Computed values

Crystal; Symmetry; System; experiment; Method; Remark; ω_max(Γ) [1/cm]
BiTeI; -; atomically thin sheet, biaxial in-plane strain ε = +0.75%; -; LDA; without LO-TO splitting; 161
alpha-Ta₂C; #164; under biaxial strain of +2.4% in the (0001) plane, other dimensions fixed; -; PBEsol; without LO-TO splitting; 624
Ti₂Ag; #139; +1.5% uniaxial deformation along [110]; -; LDA; without LO-TO splitting; 303
hcp Mg; #194; (0001) plane strained biaxially by +2%; unstrained Mg (hcp, P63/mmc): highest zone-centre phonon = 7.23 THz (290 K, Γ3+ mode, from force-constant fit to measured phonon data); r²SCAN; without LO-TO splitting; 268
ZrSn₂TiO₈; #82; -; -; rigid-ion Morse (force field); without LO-TO splitting; 832
rock-salt YAs; Fm-3m; at 1.5 GPa; -; PET-OMAD-S (machine-learned potential); without LO-TO splitting; 187
AuSn8Sb; C222; -; -; SevenNet-l3i5 (machine-learned potential); without LO-TO splitting; 123
Cd₂Hg₂S₃Se; #156; (10-10) plane strained biaxially by +1%; -; Stillinger-Weber (force field); without LO-TO splitting; 365
B1 NbC; -; (001) plane strained biaxially by +1.6%; unstrained NbC (Fm-3m): zone-centre TO phonon = 17 THz (zone-centre optical mode, TO and LO not distinguished); MEAM (force field); without LO-TO splitting; 561
YGa3N4; Cmmm; -; -; PBE; without LO-TO splitting; 649
PbSnSSe; #25; -; -; PBE; without LO-TO splitting; 150
WAl; #65; -; -; PET-OMAD-S (machine-learned potential); without LO-TO splitting; 353
MgSnN₂; #156; at p = 20 GPa; -; PET-OMAD-S (machine-learned potential); without LO-TO splitting; 730
MgZnO₂; #156; (0001) plane strained biaxially by +0.8%; -; PET-OMat-S+D3(BJ) (machine-learned potential); without LO-TO splitting; 529
Al₅P₂As₂Sb; #44; -; -; SevenNet-l3i5+D3(BJ) (machine-learned potential); without LO-TO splitting; 414
HfSnS₂Se₂; #10; (100) plane strained biaxially by +1.5%; -; PET-OMat-S+D3(BJ) (machine-learned potential); without LO-TO splitting; 295
Hg3SSeTe; P3m1; -; -; Stillinger-Weber (force field); without LO-TO splitting; 330
CuSbCl4; C2/m; -; -; PET-OMat-S+D3(BJ) (machine-learned potential); without LO-TO splitting; 246
SrHg; #221; -; -; PBEsol; without LO-TO splitting; 90
NbAl5; P6322; -; -; r²SCAN; without LO-TO splitting; 378
CuTe; -; sheet; -; PBEsol; without LO-TO splitting; 219
TaNbV₃Mn; #160; -; -; MACE-MPA-0 (machine-learned potential); without LO-TO splitting; 246
Ba₂CaPb₃O₉; #164; -; -; SevenNet-0 (machine-learned potential); without LO-TO splitting; 611
CaMgAsI; #25; -; -; LDA; without LO-TO splitting; 351
tetragonal PbTiO3; P4mm; +4.5% uniaxial strain along [110]; unstrained PbTiO3 (tetragonal perovskite, P4mm): highest zone-centre phonon = 626.8 cm⁻¹ (ceramic, 300 K, unpolarised Raman); PBEsol; "doubtful; without LO-TO splitting"; 605
LaSi₂; #139; -; -; r²SCAN; without LO-TO splitting; 520
ZnPbCl₆; #148; -; -; PBE; without LO-TO splitting; 246
MgZnSe₂; #156; -; -; PBE; without LO-TO splitting; 282
Sb2Te3; -; sheet; -; PET-OMat-S (machine-learned potential); without LO-TO splitting; 170
HfSnS4; P2/m; +1.5% biaxial strain in the (100) plane; -; PBE+D3(BJ); without LO-TO splitting; 319
FeNi; P4/mmm; on the lattice of FePd; -; MACE-MPA-0 (machine-learned potential); without LO-TO splitting; 151
Li2PdSb; F-43m; -; -; PET-MAD-S 1.6 (machine-learned potential); without LO-TO splitting; 361